Simulation summary

| compound | symmetry | system | functional | remark | result | experimental value |
|---|---|---|---|---|---|---|
| RbScO$_{2}$ | P6$_{3}$/mmc | under 4.5 GPa | TPSSh | - | calculated band gap 4.56 eV | - |
| rock-salt SrO | Fm$\bar{3}$m | - | DFT (r2SCAN) | without LO-TO splitting | highest optical phonon frequency at Γ 217 cm^-1 | highest zone-centre phonon 227 cm⁻¹ (infrared dielectric response) |
| RbScSbH | P3m1 | - | DFT (r2SCAN) | without LO-TO splitting | highest optical phonon frequency at Γ 1338 cm^-1 | - |
| La$_{2}$SbTe | R$\bar{3}$m | - | SG4 | - | E$_{form}$ -1.46 eV/atom | - |
| Ge$_{3}$Pb$_{3}$C$_{2}$ | R3m | - | hybrid DFT (HSE06) | - | volume per atom 21.5 Å3/atom | - |
| Na$_{2}$HgSnS$_{3}$Te | Cm | using the Ag$_{2}$HgSnS$_{3}$Te cell parameters | DFT (r2SCAN) | without LO-TO splitting | highest optical phonon frequency at Γ 366 cm^-1 | - |
| delafossite YCuO$_{2}$ | R$\bar{3}$m | +2% uniaxial strain parallel to [11$\bar{2}$0] | DFT (PBEsol) | - | volume per atom 15.2 Å3/atom | - |
| ZrPt$_{4}$Sn | F$\bar{4}$3m | - | MACE-MPA-0 (machine-learned potential) | - | bulk modulus B$_{0}$ 182 GPa | - |
| ScIrGa$_{2}$ | Cmcm | +1.5% uniaxial strain parallel to [010] | vdW-DF2 | - | volume per atom 18.5 Å3/atom | - |
| Pt$_{2}$Au | I4/mmm | - | AM05 | - | volume per atom 15.5 Å3/atom | - |
| Ni2B | I4/mcm | at 6 GPa | DFT (r2SCAN) | - | lowest zone-center optical phonon frequency (negative if imaginary) 169.2 cm^-1 | - |
| Sr$_{2}$LuWO$_{6}$ | C2/m | sheared by +6.75% between the [100] and [010] axes | HSE12 | - | electronic density of states near the Fermi level (within about 0.2 eV) 0.255 states/eV per atom; strain energy 9.623 meV/atom; shearing stress (τ) 3.277 GPa | - |
| Cd$_{2}$AgZn | P4mm | - | DFT (PBEsol) | - | electronic density of states near the Fermi level (within about 0.2 eV) 0.281 states/eV per atom; mean magnitude of the group velocity on the Fermi surface 11.06 10⁵ m/s; elastic stiffness coefficient c$_{11}$ 85.59 GPa; elastic stiffness coefficient c$_{12}$ 76.97 GPa; elastic stiffness coefficient c$_{13}$ 80.58 GPa; elastic stiffness coefficient c$_{33}$ 77.52 GPa | - |
| SrPtZnAl$_{2}$ | I4mm | - | SevenNet-l3i5 (machine-learned potential) | - | lowest zone-center optical phonon frequency (negative if imaginary) 67.60 cm^-1 | - |
| MgSO$_{4}$ | Pmn2$_{1}$ | - | hybrid DFT (HSE06) | - | volume per atom 10.8 Å3/atom | MgSO4 (Pnma): volume 11.35 Å³/atom (diffraction) |
| Zr3NiN | Cmcm | - | PBEsol+DMFT | - | highest long-lived on-site d-electron moment in the paramagnetic (PM) phase 0.048 Bohr magnetons; instantaneous d-shell moment (maximum over sites) 1.057 Bohr magnetons; quasiparticle mass renormalization 1.069 | - |
| YPd7 | Fm-3m | - | DFT-LDA | - | E$_{form}$ -0.45 eV/atom | - |
| ScCu4Zn | F-43m | - | hybrid DFT (HSE06) | - | electronic density of states near the Fermi level (within about 0.2 eV) 0.373 states/eV per atom; Hill-averaged shear modulus G$_{H}$ 49.02 GPa; aggregate Young's modulus Y (VRH) 128.1 GPa; elastic stiffness coefficient c$_{11}$ 163.2 GPa; elastic stiffness coefficient c$_{12}$ 84.25 GPa; elastic stiffness coefficient c$_{44}$ 56.68 GPa | - |
| Fe$_{2}$Ni$_{2}$Ga | R$\bar{3}$m | - | SevenNet-0 (machine-learned potential) | - | Hill-averaged shear modulus G$_{H}$ 39.55 GPa; aggregate Young's modulus Y (VRH) 108.5 GPa; elastic stiffness coefficient c$_{11}$ 230.1 GPa; elastic stiffness coefficient c$_{12}$ 114.3 GPa; elastic stiffness coefficient c$_{13}$ 84.42 GPa; elastic stiffness coefficient c$_{33}$ 242.7 GPa | - |
| Hf$_{2}$TiTaN | P4/mmm | - | SevenNet-0 (machine-learned potential) | - | bulk modulus B$_{0}$ 146 GPa | - |
| L11 PtAg | R$\bar{3}$m | - | MACE-MPA-0 (machine-learned potential) | - | volume per atom 16.4 Å3/atom | - |
| MgCd2Te3 | Cmc21 | on the lattice of MgHg2Te3 | hybrid DFT (HSE06) | - | calculated E$_{g}$ (direct) 2.133 eV | - |
| B1 ZnO | - | - | PET-OMat-S (machine-learned potential) | - | volume per atom 10.2 Å3/atom | ZnO (P63mc): volume 11.80 Å³/atom (diffraction) |
| Ir$_{6}$Cd$_{3}$Al$_{2}$Ga | Cmmm | - | DFT (PBEsol) | - | bulk modulus B$_{0}$ 209 GPa | - |